Calculated properties

Measurements on Ga (Cmce) find a highest zone-centre phonon of 246 cm⁻¹ (Raman scattering). Calculations on Ga in R-3m with PET-OMat-S (machine-learned potential) (remark: without LO-TO splitting) yield a highest zone-center phonon frequency of 249 cm-1.
With PET-OMat-S (machine-learned potential), we obtain for Zn3Ga2O6 in R3m a bulk modulus of 150 GPa.
Calculations on Rh4Co in I4/m with MACE-MPA-0 (machine-learned potential) (remark: without LO-TO splitting) yield a highest zone-center phonon frequency of 204 cm-1.
With DFT-HSE06, we obtain for double perovskite Sr2AlTaO6 (+3% equibiaxial strain in (110)) a theoretical band gap of 4.9 eV.
Calculations on Fe6Sn3Si2Ge in Immm with AM05 yield a volume of 13 Å³/atom.
With DFT-PBEsol, we obtain for LiSeSbS in Pm (+1.5% [001]/[010] shear strain) an energy relative to the unstrained cell of 0.047 meV/atom and a shear stress of 0.062 GPa.
Calculations on Hg3STe2 in Imm2 with DFT-HSE06 (remark: without LO-TO splitting) yield a highest zone-center phonon frequency of 243 cm-1.
With DFT-r2SCAN, we obtain for CsMgAgO2 in Cmme (remark: without LO-TO splitting) a highest zone-center phonon frequency of 555 cm-1.
With DFT-r2SCAN, we obtain for BaWF6 in Fm-3m (-2% uniaxial strain along [001]) a theoretical band gap of 0.0 eV.
Calculations on FeNi2Ge in Fm-3m with HSEsol yield a net magnetic moment of 0.9 μB/atom.
Calculations on TeS2 in R-3m (uniaxial strain ε = +3.6% along [11-20]) with PET-OMat-S+D3(BJ) (machine-learned potential) yield an energy relative to the unstrained cell of 6.103 meV/atom and a uniaxial stress, positive in tension of 2.179 GPa.
With HISS, we obtain for Hg2BeSSe2 in P3m1 a volume of 24 Å³/atom.